Computed values

| Crystal | Symmetry | Case | Method | Result | measured |
|---|---|---|---|---|---|
| TlFeO(CO3) | P63/m | - | r2SCAN+U | mass density 5.41 g cm⁻³; signed distance to the hull of all other phases (positive above) 85 meV/atom | - |
| Hf3MoAs6 | P21/m, #11 | - | r2SCAN+rVV10 | average volume per atom 18.4 Å³/atom | - |
| Zn2GeS4 | I-4 | - | HSE06 hybrid DFT | calculated bandgap energy 3.11 eV | - |
| Mn7Rh8S | Pm-3m, #221 | - | r2SCAN+rVV10 | net spin moment 1.98 Bohr magnetons per atom | - |
| NiSi2Sb | C2/m, #12 | - | r2SCAN+rVV10 | E_form -0.23 eV atom⁻¹ | - |
| Fe3Ni24Ge5 | Pm-3m | - | r2SCAN meta-GGA | G 95 GPa; Young's modulus (Y) 247 GPa | - |
| NH4Mo2F13 | P1, #1 | - | r2SCAN+rVV10 | E_form -2.18 eV atom⁻¹ | - |
| MgIn2As2 | R-3m, #166 | - | r2SCAN+rVV10 | G 29 GPa; Young's modulus (Y) 75 GPa | - |
| Rb6PbMgSc4S12 | P-1 | (03-2) surface | r2SCAN meta-GGA | E_vac − E_VBM 4.66 eV | - |
| Nb8C | P4/mmm, #123 | - | r2SCAN meta-GGA | mass density 8.32 g cm⁻³; signed distance to the hull of all other phases (positive above) 67 meV/atom; cohesive energy per atom 6.69 eV atom⁻¹; electronic DOS g(E_F) 0.95 per eV per atom | - |
| MgTa | P4/nmm, #129 | - | r2SCAN meta-GGA | E_form 0.08 eV atom⁻¹ | - |
| Zn3MnVN4 | P1, #1 | - | r2SCAN meta-GGA | E_form -0.40 eV atom⁻¹ | - |
| ZnNiPtO4 | Imma | - | r2SCAN+U | net spin moment 0.00 Bohr magnetons per atom | - |
| Li4Y3SbF16 | P-4, #81 | - | r2SCAN meta-GGA | average volume per atom 12.0 Å³/atom | - |
| Nb6BiSb (110) | Pm-3, #200 | - | r2SCAN meta-GGA | surface formation energy 1.96 J m-2 | - |
| Ca3SiSe5 | Pnma, #62 | - | r2SCAN meta-GGA | E_form -1.59 eV atom⁻¹ | - |
| Ba3Fe4Zn2As4P2 | I-4m2, #119 | - | r2SCAN meta-GGA | largest atomic magnetic moment 3.03 Bohr magnetons; spontaneous magnetization 0.00 T; magnitude of the spin polarization at the Fermi level 0.00 %; E(lowest non-FM order) − E(FM) -220 meV per magnetic atom | - |
| MoMn4C2 | C2/c | - | r2SCAN meta-GGA | largest atomic magnetic moment 3.22 Bohr magnetons; spontaneous magnetization 0.15 T; magnitude of the spin polarization at the Fermi level 10 %; E(lowest non-FM order) − E(FM) -67 meV per magnetic atom | - |
| PrEuTiO4 | P4/nmm | - | r2SCAN+U | average volume per atom 18.2 Å³/atom | - |
| BaCu2(BO3)2 | I-42m | - | r2SCAN+U | average volume per atom 13.7 Å³/atom | - |
| Ca3RuCu2 | P21/m, #11 | - | r2SCAN meta-GGA | net spin moment 0.00 Bohr magnetons per atom | - |
| MgMnV(PO4)2F2 | P-1, #2 | - | r2SCAN+U | spin-spiral stabilization energy relative to the most stable collinear configuration 0.0 meV per magnetic atom; proportion of the spin-twist energy penalty cancelled by competing interactions 25 %; deviation from collinearity of the nearest mutually rotated spins in the spin spiral 0.00 °; spin rotation per unit length along the spiral propagation direction 0 ° per nm | - |
| La2Si2O7 | Pnma, #62 | - | HSE06 hybrid DFT | average volume per atom 14.7 Å³/atom | La2Si2O7 (P-1): volume 13.17 Å³/atom (diffraction) |
| Fe3O5 | C2/c, #15 | - | r2SCAN+U | mass density 4.99 g cm⁻³; signed distance to the hull of all other phases (positive above) 88 meV/atom; electronic DOS g(E_F) 0.01 per eV per atom | - |